Experiment gives unstrained BaF2 (Fm-3m) a volume of 19.86 Å³/atom (diffraction). At the r²SCAN level, BaF2 [P4/nmm, No. 129] (-0.5% [110] uniaxial strain) shows a V/N of 18 Å^3/atom. At the r²SCAN level, LaFe2Ge [P63/mmc, No. 194] (remark: doubtful) shows a V/N of 20 Å^3/atom. At the PET-OMat-S (machine-learned potential) level, PbGe3Te4 [R3m, No. 160] shows a V/N of 31 Å^3/atom. Experimentally, C22H18B2 (P21/c) has a volume of 9.31 Å³/atom (108 K, diffraction). At the r²SCAN+D4 level, C22H18B2 [P21/c] shows a V/N of 9 Å^3/atom. At the r²SCAN+D3(BJ) level, C6H12N2S4 [P-1] shows a V/N of 10 Å^3/atom. According to SevenNet-l3i5 (machine-learned potential), CrRh4CoAl2 [P4/mmm, No. 123] has a V/N of 13 Å^3/atom. Experiment gives C14H8ClNO2 (P212121) at ambient pressure a volume of 10.99 Å³/atom (294 K, diffraction). According to SCAN+rVV10, C14H8ClNO2 [P212121, No. 19] (under an applied pressure of 3 GPa) (remark: doubtful: the cell isn't fully relaxed) has a V/N of 9 Å^3/atom. At the r²SCAN level, Cr3Sn [Pm-3n, No. 223] shows a V/N of 13 Å^3/atom. According to GGA-PBEsol, HgZn6Te7 [I-4m2, No. 119] has a V/N of 29 Å^3/atom. According to r²SCAN+D3(BJ), WPt6Ti5 [Cmmm, No. 65] has a V/N of 15 Å^3/atom. According to rev-vdW-DF2, Hf2ZrSn2Se10 [P-3m1] (-2% biaxial strain in the (0001) plane) has a V/N of 25 Å^3/atom. At the r²SCAN level, PbMgSSe [R3m] (R3m order with 50% unlike pairs) shows a V/N of 23 Å^3/atom. At the CHGNet 0.3.0 (machine-learned potential) level, Ni3Au2Zn3 [P-4m2, No. 115] shows a V/N of 14 Å^3/atom. According to PET-OMat-S+D3(BJ) (machine-learned potential), InAlCl6 [C2, No. 5] has a V/N of 25 Å^3/atom. According to r²SCAN, Pb4BiSbBr2 [P2/m, No. 10] has a V/N of 34 Å^3/atom. When Zr3GeO8 (I-42m) is measured, the volume is 10.91 Å³/atom (diffraction). According to r²SCAN, Zr3GeO8 [I-42m, No. 121] has a V/N of 11 Å^3/atom. According to SG4, BaPt2Sb2 [I4/mmm, No. 139] has a V/N of 24 Å^3/atom. At the SevenNet-0 (machine-learned potential) level, NbRu2Fe [P4/mmm, No. 123] shows a V/N of 14 Å^3/atom. According to MACE-MPA-0 (machine-learned potential), V3Cr4 [R-3] (at 2.5 GPa) has a V/N of 12 Å^3/atom. At the r²SCAN level, PbMg2SeTe2 [Cm] shows a V/N of 35 Å^3/atom. At the HSE level, RaAs2O6 [P-31m, No. 162] (+1.6% [1-100] uniaxial strain) shows a V/N of 14 Å^3/atom. In the lab, C9H3BCl4F2N2 (P-1) at ambient pressure shows a volume of 13.74 Å³/atom (90 K, diffraction). At the r²SCAN+D4 level, C9H3BCl4F2N2 [P-1, No. 2] (under an applied pressure of 1.5 GPa) shows a V/N of 12 Å^3/atom. According to vdW-DF-cx, Rb2NbBr2I4 [C2/m] (+0.5% uniaxial strain along [100]) has a V/N of 37 Å^3/atom. At the r²SCAN level, FeMg6Ge2 [P-62m, No. 189] shows a V/N of 19 Å^3/atom.